Formula	Space group	System	Method	Result	expt.
CuAu-ordered Ga2PAs	P-4m2	-2% biaxial strain in the (001) plane	PBEsol	elastic stiffness c33 138.3 GPa; elastic stiffness c44 60.58 GPa; E(ε) − E(0) 7.694 meV atom⁻¹; mean in-plane stress σ∥ (positive = tensile) -2.750 GPa; Poisson's ratio (Voigt–Reuss–Hill average) 0.262; longitudinal sound velocity vl (polycrystalline) 5.535 km s⁻¹	-
alpha-GeTe	R3m	+1.2% biaxial strain in the (0001) plane	PBEsol	elastic stiffness c33 55.49 GPa; elastic stiffness c44 30.52 GPa; E(ε) − E(0) 2.308 meV atom⁻¹; mean in-plane stress σ∥ (positive = tensile) 1.164 GPa; Poisson's ratio (Voigt–Reuss–Hill average) 0.220; longitudinal sound velocity vl (polycrystalline) 3.578 km s⁻¹	unstrained GeTe (R3m): longitudinal speed of sound = 3.3 km/s (polycrystal, resonant ultrasound spectroscopy); unstrained GeTe (rhombohedral, R3m): Poisson's ratio = 0.25 (ceramic, 300 K, derived from ultrasonic sound velocities)
tetragonal WTaGe2Si2	P4/mmm, tetragonal	-	PBEsol	elastic stiffness c33 422.4 GPa; elastic stiffness c44 187.0 GPa; direction-averaged Drude plasma frequency 3.932 eV; in-plane Drude plasma frequency 4.431 eV; direction-averaged ρλ 21.63 10⁻¹⁶ Ω m²; ρλ figure of merit for basal-plane transport 17.29 10⁻¹⁶ Ω m²	-
trigonal CaGaSnH (calcium gallium tin hydride)	P3m1, trigonal	-	PBEsol	elastic stiffness c33 58.22 GPa; elastic stiffness c44 30.13 GPa; Poisson's ratio (Voigt–Reuss–Hill average) 0.215; longitudinal sound velocity vl (polycrystalline) 4.324 km s⁻¹; isotropic aggregate VS 2.604 km s⁻¹; Debye temperature from elastic constants 318.2 K	-
BeSO4	I-4	-2.4% biaxial strain in the (001) plane	PBEsol	elastic stiffness c33 106.7 GPa; elastic stiffness c44 38.34 GPa; E(ε) − E(0) 2.428 meV atom⁻¹; mean in-plane stress σ∥ (positive = tensile) -1.136 GPa; Poisson's ratio (Voigt–Reuss–Hill average) 0.133; longitudinal sound velocity vl (polycrystalline) 5.694 km s⁻¹	-
β-cristobalite SiO2	I-42d	at 8 GPa	PBEsol	elastic stiffness c33 134.8 GPa; elastic stiffness c44 41.90 GPa; Poisson's ratio (Voigt–Reuss–Hill average) 0.242; longitudinal sound velocity vl (polycrystalline) 5.729 km s⁻¹; isotropic aggregate VS 3.343 km s⁻¹; Debye temperature from elastic constants 486.8 K	SiO2 (amorphous) at ambient pressure: Poisson's ratio = 0.17, longitudinal speed of sound = 5.95 km/s (isotropic glass), transverse speed of sound = 3.76 km/s; SiO2 (amorphous, fused quartz) at ambient pressure: Debye temperature = 496 K (from elastic constants, ultrasonic)
alpha-Ta2C	P-3m1	at 9 GPa	PBEsol	elastic stiffness c33 588.1 GPa; elastic stiffness c44 153.2 GPa; Poisson's ratio (Voigt–Reuss–Hill average) 0.278; longitudinal sound velocity vl (polycrystalline) 5.800 km s⁻¹; isotropic aggregate VS 3.217 km s⁻¹; Debye temperature from elastic constants 451.3 K	-
α-Ga2O3	-	-	PBEsol	elastic stiffness c33 341.2 GPa; elastic stiffness c44 80.21 GPa; Poisson's ratio (Voigt–Reuss–Hill average) 0.310; longitudinal sound velocity vl (polycrystalline) 7.348 km s⁻¹; isotropic aggregate VS 3.853 km s⁻¹; Debye temperature from elastic constants 600.8 K	Ga2O3 (C2/m): Poisson's ratio = 0.31 (single crystal, resonant ultrasound spectroscopy), Debye temperature = 738 K